Sc4Al3C6 (P63/mmc) by DFT (r2SCAN) (remark: the magnetic order is undecided) -> total magnetic moment per atom 0.00 μ_B/atom
NaDyW2O8 (I-4) by DFT (r2SCAN) (remark: 4f moments left out) -> total magnetic moment per atom 0.00 μ_B/atom
ilmenite-type MgSnO₃ by r²SCANh -> total magnetic moment per atom 0.00 μ_B/atom
Cu6Al5 (Cm) by DFT (r2SCAN) -> total magnetic moment per atom 0.00 μ_B/atom
LiHfSe2 (P-3m1) by DFT (r2SCAN) -> total magnetic moment per atom 0.00 μ_B/atom
Ag₂InGaO₄ (P2/m, No. 10) by hybrid DFT (HSE06) -> total magnetic moment per atom 0.00 μ_B/atom
CaRh₄P₃ (P4/mmm, No. 123) by DFT (r2SCAN) -> total magnetic moment per atom 0.00 μ_B/atom
KGaTe₂ (I4̄2d, No. 122) by hybrid DFT (HSE06) -> total magnetic moment per atom 0.00 μ_B/atom
LaOs₄Ge₆ (I4̄2m, No. 121) by DFT (r2SCAN) -> total magnetic moment per atom 0.00 μ_B/atom
TlNdTe4 (P4/nbm) by r²SCAN+rVV10 (remark: 4f moments left out) -> total magnetic moment per atom 0.00 μ_B/atom
MnFeAl₂ (Pmmm, No. 47) by DFT (r2SCAN) -> total magnetic moment per atom 0.00 μ_B/atom [lab value: MnFeAl2 (alloy, Pm-3m): saturation moment per atom 0.44 μB (2 K, SQUID)]
Bi₃₁NiO₃₂Se₁₆ (P4mm, No. 99) by DFT (r2SCAN) (remark: the magnetic order is undecided) -> total magnetic moment per atom 0.01 μ_B/atom